[PBE+U] monoclinic FeZnCr4O8 (space group Cm): volume = 11 Å³ per atom
[PET-OMAD-S+D3(BJ) (machine-learned potential)] rhombohedral ScAlO3 (space group R32), uniaxial strain ε = +1% along [0001]: volume = 10 Å³ per atom; vs expt.: unstrained ScAlO3 (Pnma): volume 9.30 Å³/atom (293 K, diffraction)
[GFN1-xTB (tight binding)] trigonal Ge4SnC3 (space group P3m1), +0.5% biaxial strain parallel to (0001): volume = 16 Å³ per atom
[GGA-PBEsol] hexagonal NbMnSi (space group P-62m): volume = 13 Å³ per atom; vs expt.: volume 14.07 Å³/atom (diffraction)
[MACE-MPA-0 (machine-learned potential)] RhNiAl2 (space group P4/mmm), -1.2% uniaxial strain along [001]: volume = 13 Å³ per atom
[r²SCAN] B2 NiAl: volume = 12 Å³ per atom; vs expt.: volume 11.96 Å³/atom (diffraction)
[Tersoff (force field)] Ge-IV, +3% biaxial strain parallel to (110): volume = 22 Å³ per atom; vs expt.: unstrained Ge (Fd-3m): volume 22.63 Å³/atom (298 K, diffraction)
[GGA-PBEsol] orthorhombic TlTaS3 (space group Pnma), uniaxial strain ε = +1.5% along [100]: volume = 22 Å³ per atom; vs expt.: unstrained TlTaS3 (Pnma): volume 22.97 Å³/atom (diffraction)
[MACE-MPA-0 (machine-learned potential)] trigonal InGaAs2 (space group P3m1), -1.6% biaxial strain parallel to (0001): volume = 26 Å³ per atom
[MACE-MPA-0 (machine-learned potential)] orthorhombic ReB4 (space group Immm), +2.25% biaxial strain parallel to (010): volume = 9 Å³ per atom
[r²SCAN] monoclinic In3Ga2AlN6 (space group Cm): volume = 13 Å³ per atom
[PET-OMat-S (machine-learned potential)] Na2ReCl6 (space group Fm-3m): volume = 26 Å³ per atom